DFT results

According to DFT-r2SCAN, PtS6Se2Zr3 (No. 166) (uniaxial strain ε = +1.6% along [0001]) has an elastic strain energy of 1.271 meV atom⁻¹ and a uniaxial stress σ (positive in tension) of 1.143 GPa.
At the GAM level, Ba2OTe (P4/nmm) (-3% biaxial strain in the (001) plane) shows a reciprocal of the direction-averaged inverse hole effective mass of 0.491 mₑ, a median optical transition energy E_med of 5.033 eV, an elastic strain energy of 19.19 meV atom⁻¹ and an avg. in-plane stress (+ = tension) of -3.043 GPa.
In experiments on LiO3 (Imm2), the volume is 9.78 Å³/atom (diffraction). At the DFT-r2SCAN level, LiO3 (lithium ozonide) (No. 44) shows an atomic volume of 9 A^3/atom.
According to DFT-r2SCAN, NbNi3 (P21/m) has a ρ of 9.271 g/cm3, an average distance from each atom to its closest neighbor of 2.525 Å, an a-axis lattice constant of 4.501 Å, a cell length b of 5.078 Å, a cell parameter along the c axis of 8.584 Å and a conventional-cell β of 100.8 °.
Measurements on YSe (Fm-3m) find a volume of 23.76 Å³/atom (diffraction). According to DFT-r2SCAN, rocksalt yttrium monoselenide (No. 225) has an atomic volume of 24 A^3/atom.
At the r2SCAN+D3(BJ) level, Mo3S4Te2 (P3m1) shows an a-axis lattice constant of 3.279 Å, a cell parameter along the c axis of 20.02 Å, a ρ of 5.982 g/cm3 and an average distance from each atom to its closest neighbor of 2.513 Å.
According to DFT-r2SCAN, SrCo2O3 (Cmmm) (remark: doubtful) has a magnetic moment of 0.4 μB per atom.
According to r2SCANh, Br6GaK (No. 1) has a computed Eg (direct) of 3.229 eV.